{"formula": "hexagonal close-packed Na", "observed": "Debye temperature = 159 K (hcp, calorimetric)", "xc": "LDA", "Debye temperature Θ_D from the average sound velocity [K]": 176.9}
{"formula": "rock-salt SrS", "sg": "Fm-3m", "case": "at 4 GPa", "observed": "SrS (Fm-3m) at ambient pressure: band gap = 4.1 eV (298 K)", "xc": "HSE06", "computed bandgap [eV]": 3.3}
{"formula": "half-Heusler LuPtSb", "sg": "F-43m", "xc": "PBEsol", "ΔE_f [eV per atom]": -1.2}
{"formula": "CrB-type PbBa", "xc": "PBE", "DOS within ~0.2 eV of E_F [states/eV per atom]": 0.436}
{"formula": "trigonal ordered Ga0.5Sc0.5N", "sg": "P3m1", "xc": "PBEsol", "mean atomic volume [Å^3/atom]": 13}
{"formula": "HfSiC2", "sg": "R3m", "case": "+2.4% biaxial strain in the (0001) plane", "xc": "r2SCAN", "E_strained − E_unstrained [meV atom⁻¹]": 15.40, "mean biaxial stress (tension positive) [GPa]": 7.536}
{"formula": "cubic Be2C", "sg": "Fm-3m", "case": "pressure: 5 GPa", "observed": "Be2C (Fm-3m) at ambient pressure: volume = 6.77 Å³/atom (diffraction)", "xc": "PET-OMAD-S (machine-learned potential)", "mean atomic volume [Å^3/atom]": 7}
{"formula": "YSeH", "sg": "P-6m2", "case": "+0.8% uniaxial strain along [11-20]", "xc": "PBEsol", "mean atomic volume [Å^3/atom]": 16}
{"formula": "trigonal AlYN2", "sg": "P3m1", "xc": "LDA", "mean atomic volume [Å^3/atom]": 14}
{"formula": "galena (PbS)", "sg": "Fm-3m", "case": "(001) in-plane biaxial strain of +2.4%", "observed": "unstrained PbS (Fm-3m): volume = 26.15 Å³/atom (diffraction)", "xc": "PBEsol", "mean atomic volume [Å^3/atom]": 27}
{"formula": "rutile SnO2", "sg": "P4_2/mnm", "case": "initial structure: rutile", "observed": "volume = 11.92 Å³/atom (diffraction)", "xc": "PBEsol", "mean atomic volume [Å^3/atom]": 12}
{"formula": "3C-SiC", "sg": "F-43m", "case": "+3% biaxial strain in the (110) plane", "observed": "unstrained SiC (zincblende, F-43m): electron mass = 0.31 m_e", "xc": "revPBE+D3", "electron effective mass [m0]": 0.30}